First-principles data

PBEsol gives a sheet of FeNbSe4 (space group Cm) (2 layers) (remark: doubtful) a workfunction of 4.80 eV. revPBE predicts that the tetragonal MgSc2Ga2(100) surface (space group P4/mbm) (14.5 Å slab) has a workfunction of 3.44 eV. PBE+rVV10L gives the orthorhombic PtIrSi2(100) surface (space group Pmn21) (7.1 Å slab) a workfunction of 4.95 eV. In the lab, PdCoO2 (R-3m) shows a work function of 7.8 eV (single crystal, (0001) face, scanning tunnelling microscopy). r²SCAN gives the delafossite PdCoO2(11-20) surface (4.2 Å slab) a workfunction of 4.65 eV. RPBE predicts that the (100) surface of FeNiB2 (space group Pmn21) (4.6 Å film) (remark: doubtful) has a workfunction of 4.78 eV. r²SCAN gives the (010) surface of Ta3CN2 (space group Imm2) (4.5 Å film) a workfunction of 4.69 eV. RPBE predicts that the orthorhombic TiNbSi4(010) surface (space group Amm2) (5.3 Å slab) has a workfunction of 4.44 eV. PBEsol predicts that the orthorhombic Hf2NbN3(001) surface (space group Immm) (19.0 Å slab) has a workfunction of 3.63 eV. AM05 gives a (11-20) film of TaC (about 8 Å thick, with W for the outermost Ta) a workfunction of 4.11 eV. PBEsol gives the cubic Li2RhGa(110) surface (space group F-43m) (8.4 Å slab) a workfunction of 3.65 eV. PBE+D3(BJ) gives the hexagonal Sr2Ag2AsPb(11-20) surface (space group P-6m2) (9.4 Å slab) a workfunction of 3.71 eV. PBE predicts that the cubic MoNiSi(110) surface (space group F-43m) (4.0 Å slab) has a workfunction of 4.59 eV. PBE predicts that the full-Heusler TiFe2Sn(110) surface (6.3 Å slab) (remark: doubtful) has a workfunction of 4.37 eV. PBEsol predicts that the rhombohedral AuAg6(11-20) surface (space group R-3) (11.4 Å slab) has a workfunction of 4.35 eV. PBEsol gives the MoPt2-type VNi2(010) surface (7.0 Å slab) a workfunction of 4.61 eV. PBEsol predicts that the hexagonal TaPbSe2(11-20) surface (space group P-6m2) (3.4 Å slab) has a workfunction of 4.49 eV.